Calculated properties

| Formula | Space group | System | Functional | Mean atomic volume [Å3/atom] | lab value |
|---|---|---|---|---|---|
| AlBNAs | #160 | - | SCAN | 12.3 | - |
| gray tin (tin) | - | under biaxial strain of -3% in the (001) plane | GFN1-xTB (tight binding) | 33.7 | unstrained Sn (Fd-3m): volume = 34.19 Å³/atom (diffraction) |
| titanium molybdenum boride (Ti$_{2}$MoB$_{6}$) | #166 | - | DFT (PBEsol) | 8.4 | - |
| molybdenum | #229 | 15 GPa | DFT (r2SCAN) | 14.9 | Mo (Im-3m) at ambient pressure: volume = 15.57 Å³/atom (diffraction) |
| γ-MoC | P-6m2 | - | PET-MAD-S 1.6 (machine-learned potential) | 10.4 | - |
| c-boron phosphide | - | under biaxial strain of -1.5% in the (001) plane | DFT (PBEsol) | 11.3 | unstrained BP (F-43m): volume = 11.77 Å³/atom (diffraction) |
| fluorite-type CoSi2 | Fm-3m | at 5 GPa | DFT (r2SCAN) | 12.2 | CoSi2 (Fm-3m) at ambient pressure: volume = 12.87 Å³/atom (diffraction) |
| hexagonal close-packed rhenium | - | 6 GPa | DFT (PBE) | 14.7 | Re (P63/mmc) at ambient pressure: volume = 14.71 Å³/atom (diffraction) |
| macedonite (lead titanate) | - | 10 GPa | DFT (PBEsol) | 11.6 | PbTiO3 (P4mm) at ambient pressure: volume = 12.63 Å³/atom (diffraction) |
| In2GaAs3 | I-4m2 | - | DFT (PBEsol) | 26.3 | - |
| Nb3Al5 | P4/mmm | - | DFT (LDA) | 15.7 | - |
| rutile iridium oxide | - | under biaxial strain of -2.25% in the (100) plane | DFT (PBEsol) | 10.4 | unstrained IrO2 (P42/mnm): volume = 10.68 Å³/atom (diffraction) |
| tin silicide (SnSi$_{7}$) | #160 | - | GFN1-xTB (tight binding) | 23.0 | - |
| rutile hafnium oxide | - | - | DFT (PBE) | 12.9 | HfO2 (P21/c): volume = 11.53 Å³/atom (diffraction) |
| lithium nitrate | #167 | under biaxial strain of +1.6% in the (0001) plane | PET-OMAD-S (machine-learned potential) | 9.7 | - |
| zinc-blende SiGe | #216 | 2 GPa | optB86b-vdW | 21.1 | - |